1. orthorhombic InS: HSE06 computed band gap 1.62 eV [experiment: band gap = 1.9 eV (single crystal, 300 K, optical measurements)]
2. Al2CuSiN4 [P-6m2], neutral Al antisite on the Si site, 32-atom cell: PBEsol mean outward relaxation of the nearest neighbours around the defect 0.091 Å, largest displacement of a host atom 0.109 Å
3. Ge5Si5C2 [Pm], Sb substituting for Ge (site 2 of 5), 1 in 20: PBE (remark: doubtful: it includes the strain energy of another functional's geometry) substitution energy 0.43 eV
4. ordered Ge0.75Si0.25 [P-1], neutral Ge interstitial, 32-atom cell, Ge-rich: optB88-vdW (remark: doubtful: it includes the strain energy of another functional's geometry) formation enthalpy 4.38 eV
5. BaSrMnSnO6 [P3m1]: AM05+U computed band gap 2.09 eV
6. Zn2HfSnO6 [P21/c], (010) surface, 8.0 Å film: PBEsol ionization potential (IP) 6.55 eV
7. L10 PtNi [P4/mmm], (110) slab, 9.6 Å film: PBE mean nearest-neighbour (NN) spacing 2.601 Å, slab thickness between the outermost nuclei 7.633 Å, minimum nearest-neighbour distance 2.581 Å
8. ordered Al0.5Ga0.5Sb0.25As0.75 [Cmm2]: GFN1-xTB (tight binding) bulk modulus K 60 GPa
9. CrIBr2, ultrathin sheet: vdW-DF2 net magnetic moment μ 0.75 Bohr magnetons per atom
10. RhPd, (110) film, about 8 Å thick ({100} on the underlying cubic axes), with Pt for the outermost Pd: PBE WF 5.40 eV
11. ordered Hf0.25Zr0.25Ti0.5Se2 [P2/m]: LDA (remark: doubtful: it includes the strain energy of another functional's geometry) E_form -1.28 eV per atom
12. BiSb3S4Br4 [Pm]: PBE+D3(BJ) computed band gap 1.59 eV
13. CuPt-ordered GaP0.5As0.5, neutral Ga vacancy (next to 1 As and 3 P), 28-atom cell, from the pure elements: SCAN (remark: doubtful: it includes the strain energy of another functional's geometry) formation enthalpy 4.51 eV
14. Au2Pd2Pt3Ni [Fmm2]: revPBE (remark: doubtful: it includes the strain energy of another functional's geometry) E_form 0.06 eV per atom
15. ordered Sn0.75Si0.25 [P-4m2], neutral Si antisite on the Sn site (next to 4 Sn), 32-atom cell, Sn-rich: PET-OMAD-S (machine-learned potential) formation enthalpy -0.11 eV
16. LiPF6 [R-3], neutral F vacancy, under +3% of biaxial strain in the (0001) plane (on the ordered crystal's own axes), 32-atom cell: HSE06@PBE computed largest Eg near the Fermi energy 4.282 eV, computed electronic gap between occupied and empty levels 3.385 eV, net μ_spin per cell 1 μB, largest on-site spin moment 0.298 μB
17. α-cristobalite SiO2, (100) slab, 5.0 Å film: CHGNet 0.3.0 (machine-learned potential) E_surf 0.54 J m-2 [experiment: SiO2 (phase not stated): mean surface energy = 0.307 J/m² (silica)]
18. Fe2PCl [P4mm]: rev-vdW-DF2 net magnetic moment μ 1.06 Bohr magnetons per atom
19. ordered Sn0.25Ge0.25Si0.5O2 [C2]: PBEsol average distance from Sn to its 4 nearest neighbors 1.943 Å, average distance from Ge to its 4 nearest neighbors 1.744 Å
20. W5Ta3 [Pmmm]: LDA DOS within ~0.4 eV of EF 0.516 states/eV per atom
21. Mg2SiGeO6 [Cm]: MACE-MPA-0+D3(BJ) (machine-learned potential) bulk modulus K 159 GPa
22. Nb2TaP3 [P-6m2], Mn dopant on a Nb site, 1 in 8: PBEsol (remark: doubtful: it includes the strain energy of another functional's geometry) substitution energy 1.97 eV
23. ordered GeSe0.25S0.75 [R3m]: rVV10 mh* (harmonic average over directions) 0.408 m0, arithmetic mean of the Voigt and Reuss shear moduli 22.43 GPa, E_VRH 56.66 GPa, C11 92.39 GPa, C12 30.25 GPa, C13 28.26 GPa
24. NiPd, (110)-oriented slab, about 9 Å thick ({100} on the underlying cubic axes), with Pt for the outermost Pd: PBEsol mean nearest-neighbour (NN) spacing 2.558 Å, thickness between the outermost atoms 7.534 Å, substituent–host NN distance in the slab 2.557 Å
25. Ti2W3SiC6 [P-62m]: PBEsol DOS within ~0.4 eV of EF 0.367 states/eV per atom
26. SnGeSTe [R3m], (11-20) surface, 4.1 Å film: PBEsol E_surf 0.24 J m-2
27. InGa3N4 [P3m1], Fe substituting for Ga (site 3 of 3), 1 in 12: PBEsol a 3.266 Å, c 10.71 Å, average distance from the dopant site to its 4 nearest neighbors 1.968 Å, volume change per atom 0.095 %
28. 2H-MoTe2, ultrathin sheet, 2 layers: r²SCAN effective mass of electrons 0.54 m0
29. Al2Ti2NiCoRh2 [Cmmm]: PBE DOS within ~0.4 eV of EF 0.756 states/eV per atom, spin polarization P close to the Fermi level 5.29 %
30. ordered CdS0.5Se0.5 [P4/mmm], (110) slab, 8.3 Å film: PBEsol E_surf 0.35 J m-2
31. ordered AlAs0.75Sb0.25 [R3m], neutral Al interstitial, 32-atom cell: PBE largest displacement of a host atom 0.133 Å
32. PtPdRb4C4 [C2/m]: HSE06@PBE computed smallest valence-to-conduction band gap at the same k-point 2.212 eV